[GGA-PBE] Ba2PCl in R-3m, no. 166: volume per atom = 36 Å³ per atom; vs observed: volume = 35.15 Å³/atom (diffraction)
[r²SCAN] Mn4Rh3Au in I4/mmm, no. 139: site magnetic moment (max.) = 3.92 μ_B, magnetisation μ_0M = 0.00 T, absolute DOS spin polarization at E_F = 0.0 %, magnetic energy difference ΔE = E_other − E_FM (lowest-energy other order) = -56 meV per magnetic atom
[GGA-PBEsol] RbFe2As2 in I4/mmm, no. 139 (remark: the magnetic order is undecided): site magnetic moment (max.) = 0.84 μ_B, magnetisation μ_0M = 0.00 T, absolute DOS spin polarization at E_F = 0.0 %, magnetic energy difference ΔE = E_other − E_FM (lowest-energy other order) = -1 meV per magnetic atom
[r²SCAN] BaBeSi2O6 in P21/c: D_calc = 3.68 g/cm³, cohesive energy per atom = 6.38 eV atom⁻¹
[GGA-PBE] Sr2AuAs in Fm-3m, no. 225: D_calc = 6.62 g/cm³, energy above the convex hull of competing phases = 8 meV atom⁻¹, cohesive energy per atom = 3.28 eV atom⁻¹
[r²SCAN] BaMnO3 in P-6m2, no. 187: site magnetic moment (max.) = 2.43 μ_B, magnetisation μ_0M = 0.00 T, magnetic energy difference ΔE = E_other − E_FM (lowest-energy other order) = -101 meV per magnetic atom; vs observed: BaMnO3 (P63/mmc): ordered moment = 1.31 μB (for Mn, 1.7 K, neutron powder diffraction)
[r²SCAN] Li5ON in R-3m, no. 166: D_calc = 1.85 g/cm³, energy above the convex hull of competing phases = 28 meV atom⁻¹, cohesive energy per atom = 3.29 eV atom⁻¹
[r²SCAN] Sc2MgCu2 in C2/m, no. 12, no spin: E_f = -0.2 eV atom⁻¹
[GGA-PBE] Ti2Nb3 in I4/mmm: shear modulus = 17 GPa, E-modulus = 48 GPa
[GGA-PBE] scheelite-type BaWO4 in I41/a, no. 88: net magnetic moment μ = 0.0 μB per atom
[r2SCAN+U] Rb2InCrF6 in Fm-3m, no. 225: calculated E_gap = 3.2 eV
[r²SCAN] Na2Fe(SO4)F2 in C2/c, no. 15: net magnetic moment μ = 0.0 μB per atom
[HSE06] KAuTe4 in P2/c, no. 13: calculated E_gap = 0.8 eV
[r²SCAN] Pt2AgAu in R-3m: net magnetic moment μ = 0.0 μB per atom
[r2SCAN+U+rVV10] TiCl3 in C2/c, no. 15: E_f = -1.8 eV atom⁻¹; vs observed: TiCl3 (phase not stated): formation enthalpy = -172.3 kcal/mol (298 K, reduction equilibria)
[DFT (HSE06)] zinc-blende CoO in F-43m, start: HSE06: HSE06 starting-point band gap for G0W0 = 2.35 eV